First-principles data

| Crystal | Space group | experiment | Theory | Result |
|---|---|---|---|---|
| tetragonal GdC2 | I4/mmm, tetragonal | a = 3.718, c = 6.275 Å (α, tetragonal CaC2 type) | r2SCAN+rVV10 | lattice parameter a 3.707 Å; c lattice constant 6.250 Å |
| B1 LaP | - | a = 6.025 Å (NaCl type) | SCAN | lattice parameter a 6.065 Å |
| demicheleite-(I) (BiSI) | - | a = 8.516, b = 4.176, c = 10.264 Å (powder, 300 K, synchrotron XRD, on the paper's own axes) | DFT (r2SCAN) | lattice parameter a 8.775 Å; b 4.200 Å; c lattice constant 10.686 Å |
| green phase CuTm2BaO5 | - | a = 12.101, b = 5.628, c = 7.079 Å (diffraction, on the paper's own axes) | B3LYP | lattice parameter a 12.120 Å; b 5.646 Å; c lattice constant 7.170 Å |
| Tb4GaSbS9 | Aea2 | a = 13.53, b = 13.85, c = 14.05 Å (293 K, diffraction, on the paper's own axes) | r2SCAN+rVV10 | lattice parameter a 13.485 Å; b 13.820 Å; c lattice constant 14.037 Å |
| alpha-SrSiO3 | - | a = 12.305, b = 7.129, c = 10.861 Å (single crystal, single-crystal diffraction, on the paper's own axes) | optB88-vdW | lattice parameter a 12.347 Å; b 7.154 Å; c lattice constant 10.952 Å; interaxial angle β 111.49 deg |
| orthorhombic Rb3Ti3O20P5 | Pca21, orthorhombic | a = 18.297, b = 6.304, c = 14.794 Å (orthorhombic, single crystal, 296.15 K, single-crystal XRD, on the paper's own axes) | optB86b-vdW | lattice parameter a 18.336 Å; b 6.334 Å; c lattice constant 14.845 Å |
| rocksalt KI | - | a = 7.066 Å (fcc, 298 K) | LAK | lattice parameter a 7.049 Å |